| Compound | Space group | System | observed | Functional | Remark | Result |
|---|---|---|---|---|---|---|
| trigonal InGa3Te2S2 | P3m1, trigonal | - | - | DFT (r2SCAN) | doubtful: it includes the strain energy of another functional's geometry | ΔE_f -0.5 eV/atom |
| trigonal TiHf3S5Se3 | P3m1, trigonal | - | - | optPBE-vdW | doubtful: the gap is so narrow that the bands may be crossed or inverted | calculated minimum direct band gap 0.163 eV |
| orthorhombic strontium hafnium oxide (SrHfO3) | Cmcm, orthorhombic | - | SrHfO3 (Pnma): band gap 6.1 eV (film, spectroscopic ellipsometry) | hybrid DFT (HSE06) | - | calculated minimum direct band gap 5.611 eV |
| tetragonal iron platinum (FePt) | P4/nmm, tetragonal | - | FePt (P4/mmm): volume 13.80 Å³/atom (diffraction) | hybrid DFT (HSE06) | doubtful: it relaxed to a cell whose proportions differ from the given one's by over 8% | cell volume per atom 14 A^3/atom |
| monoclinic ZrTaSi2 | P21/m, monoclinic | - | - | HISS | - | cell volume per atom 16 A^3/atom |
| ZrAuIn | F-43m | -2.25% biaxial strain in the (111) plane | - | DFT (r2SCAN) | - | elastic strain energy 16.82 meV per atom; half-trace of the in-plane stress tensor (compression negative) -5.454 GPa |
| TiMo2Se6 | P3m1 | - | - | r2SCAN+D3(BJ) | - | ΔE_f -0.9 eV/atom |
| tetragonal Ga2AlPAs2 | I-4m2, tetragonal | at 0.5 GPa | - | SCAN+rVV10 | - | cell volume per atom 22 A^3/atom |
| cubic W3Hg | Pm-3n, cubic | on the lattice of Ta3Hg | - | HISS | - | lowest optical phonon frequency at Γ (imaginary shown as negative) 15.81 cm⁻¹ |
| tetragonal GaB2As3 | I-4m2, tetragonal | - | - | SCAN0 | - | calculated minimum direct band gap 2.002 eV |
| 2H-gold | - | +1% uniaxial strain along [11-20] | - | DFT (r2SCAN) | doubtful: the k-mesh, or the interpolation on it, may be too coarse | elastic strain energy 0.798 meV per atom; uniaxial stress σ (positive in tension) 1.332 GPa |
| ScNi2 | Fd-3m | - | - | HSE12s | - | calculated band gap 0.0 eV |
| tetragonal MnCu | P4/mmm, tetragonal | - | - | MS-PBEl | - | D(E) averaged from about 0.4 eV below to about 0.4 eV above E_F 0.459 states/eV per atom; highest spin magnetic moment among all atomic sites 3.773 Bohr magnetons |
| tetragonal Nb2RhNiCu2Al2 | P-4m2, tetragonal | - | - | PET-OMat-S (machine-learned potential) | - | cell volume per atom 14 A^3/atom |
| monoclinic In2B2O4SeS | Cm, monoclinic | - | - | hybrid DFT (HSE06) | - | calculated band gap 2.3 eV |
| LaZrCu2Ga2 | P-6m2 | - | - | PET-MAD-S 1.6 (machine-learned potential) | - | ΔE_f -0.5 eV/atom |